{"formula": "WNbPt2", "sg": "Cmmm, orthorhombic", "xc": "BEEF-vdW", "density of states within about 0.2 eV of the Fermi level [states/eV per atom]": 0.787, "mean Fermi velocity [10⁵ m/s]": 4.005, "shear modulus (Hill average) [GPa]": 125.6, "Young's modulus (Hill average) [GPa]": 323.0, "Poisson's ratio (Hill average)": 0.286, "longitudinal speed of sound in a polycrystal [km/s]": 4.933}
{"formula": "NiAu5", "sg": "P2/m", "xc": "MACE-MPA-0 (machine-learned potential)", "volume [Å³ per atom]": 16.9}
{"formula": "Ni2Cu", "sg": "P-3m1, trigonal", "case": "-0.75% biaxial strain in the (0001) plane", "xc": "DFT-PBEsol", "density of states within about 0.2 eV of the Fermi level [states/eV per atom]": 1.326, "mean Fermi velocity [10⁵ m/s]": 2.513, "spin polarisation near the Fermi level [%]": -67.16, "largest spin moment on one atom [μB]": 0.446, "magnetocrystalline anisotropy (positive for an easy axis) [meV/atom]": -0.069, "magnetocrystalline anisotropy per volume (positive for an easy axis) [MJ/m³]": -1.042}
{"formula": "CaSiF6", "sg": "R-3, rhombohedral", "case": "+1% uniaxial strain along [0001]", "xc": "DFT-HSE06", "lattice constant c [Å]": 13.82, "mean distance to the nearest neighbour [Å]": 1.764, "shortest distance from F to its first shell of neighbours [Å]": 1.693, "longest distance from F to its first shell of neighbours [Å]": 1.693, "experiment": "unstrained CaSiF6 (R-3): a = 5.35, c = 13.583 Å (laboratory powder X-ray diffraction)"}